First-principles data

Within DFT (PBEsol), hexagonal close-packed Ba (started as Cmcm) is found to have a bulk modulus of 8 GPa. When Ba (Im-3m) is measured, the bulk modulus is 9.4 GPa (experimental value quoted from the phonon study of Mizuki et al. 1985).

Within HSE03, HfAu$_{4}$Si (Cmmm, #65) is found to have a calculated energy gap of 0.0 eV.

H$_{4}$SnP$_{2}$F$_{2}$ (C2/m, #12) (-3% biaxial strain in the (001) plane) was studied in HSE06+D3(BJ) (remark: without LO-TO splitting), where its top zone-centre optical mode equals 2524 cm⁻¹.

Within r2SCAN+rVV10, Zr$_{3}$NiN (Cmcm, #63) is found to have a N(E) within ~0.4 eV of E$_{F}$ of 0.560 states/eV per atom.